Calculated properties

Cs2TaNbO6 (P4/mmm, no. 123) was studied in SevenNet-l3i5 (machine-learned potential) (remark: without LO-TO splitting), where its highest-frequency Γ mode without LO–TO splitting equals 597 1/cm. Within BLYP+D3(BJ), InAl2GaO6 (R3) (+2% biaxial strain in the (0001) plane) (remark: doubtful) is found to have an orientationally averaged effective hole mass (harmonic average) of 1.943 m₀. Within LDA, a two-dimensional (2D) nanosheet of ZrSn3S8 (uniaxial ΔL/L_0 = +0.75% along the in-plane direction orthogonal to a shortest lattice vector) is found to have a computed minimum direct band gap of 1.053 eV. Within PBEsol, Cu3In2GaO6 (P-3m1, no. 164) is found to have a bulk modulus K of 141 GPa. Within PBEsol, BaSrHf2O6 (P4/mmm, no. 123) (+1.2% strain applied along the [001] axis) is found to have an average transverse strain of -0.214 %. Within r2SCAN, YPtBi (F-43m) (-4.5% biaxial strain in the (111) plane) is found to have a lowest zone-center optical phonon frequency (negative if imaginary) of 108.3 1/cm. Within PBEsol, BaAl2SnO6 (R32, no. 155) is found to have a V/N of 11.1 A^3/atom. Bh CoPt (P-6m2) (at 4 GPa) was studied in EAM (force field), where its V/N equals 12.5 A^3/atom. In the lab, CoPt (P4/mmm) at ambient pressure shows a volume of 13.34 Å³/atom (diffraction). Within PBE, Hf3ZrC4 (R-3m, no. 166) (-1.5% strain applied along the [0001] axis) is found to have a density of electronic states g(E) within roughly 0.2 eV on either side of the Fermi level of 0.140 states/eV per atom, a strain energy of 3.725 meV atom⁻¹ and a σ (uniaxial, tension positive) of -6.076 GPa. Within r2SCAN, Gd2Pd2Pb (P4/mbm, no. 127) is found to have a magnetic moment of 2.90 μB per atom. NbMo7N8 (P3m1) (-3% uniaxial strain along [0001]) was studied in PBE, where its average transverse strain equals 1.064 %. Within AM05, Ag3PS3 (R3c, no. 161) is found to have an orientationally averaged effective hole mass (harmonic average) of 0.590 m₀. Within PET-OMAD-S (machine-learned potential), LiSnSb (Cmc21, no. 36) is found to have a VRH shear modulus G of 14.43 GPa, a polycrystalline Young's modulus (Hill) of 38.24 GPa, a ν_VRH of 0.325, an aggregate compressional wave velocity V_P of 3.141 km/s, a transverse acoustic velocity v_T in polycrystalline form of 1.601 km/s and a Θ_D (elastic) of 184.3 K. Within PBE, CoNi3Si8 (Pmmm, no. 47) (biaxially strained by +2% in the (001) plane) is found to have a V/N of 13.5 A^3/atom. GdNiGe (Pnma, no. 62) was studied in PBE+U, where its magnetic moment equals 2.39 μB per atom. InGaAl3As5 (R3m) was studied in PET-MAD-S 1.6 (machine-learned potential), where its E_form equals -0.52 eV/atom. Cs2Ag2CrO4 (C2/m) was studied in PBE+U, where its V/N equals 19.8 A^3/atom. Within PBEsol, ZnGeN2 (R3m) is found to have an E_form of -0.27 eV/atom. NaInO2 (R-3m) (-2% uniaxial strain along [11-20]) was studied in LAK, where its computed energy band gap equals 2.88 eV. Experiment gives unstrained NaInO2 (rhombohedral delafossite, R-3m) a band gap of 3.9 eV (powder, diffuse reflectance spectroscopy). Within LDA, VSnS4 (P2/m, no. 10) is found to have a density of electronic states g(E) within roughly 0.2 eV on either side of the Fermi level of 0.466 states/eV per atom, a spin polarization near the Fermi level of 48.23 % and a largest local spin magnetic moment μ_spin of 0.835 Bohr magnetons. Within LDA, hexagonal BN (under 3 GPa pressure) is found to have a computed minimum direct band gap of 2.907 eV. As measured, BN (hexagonal (h-BN), P63/mmc) has a smallest direct gap of 6.4 eV (film, 300 K, photocurrent spectroscopy). Within r2SCAN, orthorhombic CaH2 (biaxially strained by -2.4% in the (010) plane) (remark: doubtful) is found to have an orientationally averaged effective hole mass (harmonic average) of 2.119 m₀. SnGeSi2O8 (Imm2, no. 44) (+1% strain applied along the [010] axis) was studied in HSE06@PBE, where its computed energy band gap equals 4.61 eV. layered Li2MnO3 (biaxially strained by +1.5% in the (001) plane) was studied in LDA, where its longest O bond length in the first coordination shell equals 2.134 Å and its lattice strain perpendicular to the (001) planes equals -0.691 %.